Within HSE06@PBE, Sn3Ge3N8 [R-3m] is found to have a theoretical widest gap near the Fermi level of 2.013 eV and a theoretical gap between filled and empty levels of 2.013 eV.
A substitutional Ge impurity at the In site (4-fold site) in In2Zn3Te6 [P3m1] (site fraction 1/6) was studied in PBEsol (remark: doubtful: the moment doesn't fit the electron count, so bands are partly filled on this k-mesh), where its theoretical widest gap near the Fermi level equals 0.235 eV and its theoretical gap between filled and empty levels equals 0.000 eV.
Within revPBE, a neutral As antisite on the P site in CuAu-ordered Ga2PAs (32-atom simulation cell) is found to have a theoretical widest gap near the Fermi level of 0.920 eV and a theoretical gap between filled and empty levels of 0.920 eV. In the lab, undoped Ga2PAs (alloy, F-43m) shows a band gap of 2.0 eV (300 K).
MgC2 [I4/mmm] was studied in HSE06@PBE, where its theoretical widest gap near the Fermi level equals 2.910 eV and its theoretical gap between filled and empty levels equals 2.910 eV.
Within PBEsol, a neutral Te vacancy (site 2 of 5) in Ga7Te10 [R32] (34-atom simulation cell) is found to have a theoretical widest gap near the Fermi level of 0.708 eV and a theoretical gap between filled and empty levels of 0.708 eV.
A substitutional Mn impurity at the Li site in B1 LiBr (Mn doping level: 12.5%) was studied in HSE06 (remark: doubtful: the moment doesn't fit the electron count, so bands are partly filled on this k-mesh), where its theoretical widest gap near the Fermi level equals 3.320 eV, its theoretical gap between filled and empty levels equals 0.000 eV, its net spin moment of the cell equals 4.25 μB and its largest spin moment on one atom equals 3.896 μB. Experiment gives undoped LiBr (NaCl structure, Fm-3m) a band gap of 7.95 eV.
Within rev-vdW-DF2, a neutral O interstitial defect in SnTlCsF6 [P3m1] (27-atom simulation cell) is found to have a theoretical widest gap near the Fermi level of 1.684 eV and a theoretical gap between filled and empty levels of 1.609 eV.
Within PBEsol, a substitutional Ga impurity at the Si site in Zr2HfSiO8 [I-4] (site fraction 1/4) is found to have a theoretical widest gap near the Fermi level of 4.137 eV and a theoretical gap between filled and empty levels of 0.000 eV.
An atomically thin sheet of BiSbTe3 (in-plane strain ε_xx = ε_yy = +3%) was studied in PBE, where its theoretical widest gap near the Fermi level equals 0.513 eV and its theoretical gap between filled and empty levels equals 0.513 eV.
InScYN3 [I4mm] was studied in r²SCAN+D3(BJ), where its theoretical widest gap near the Fermi level equals 1.047 eV and its theoretical gap between filled and empty levels equals 1.047 eV.
Within PBE0, Rb2PbCl6 [Fm-3m] is found to have a theoretical widest gap near the Fermi level of 3.493 eV and a theoretical gap between filled and empty levels of 3.191 eV.
Within LDA, Te substituting for As (site 1 of 6) in Ga7AlAs8 [Pm] (1 in 16) is found to have a theoretical widest gap near the Fermi level of 0.326 eV and a theoretical gap between filled and empty levels of 0.000 eV.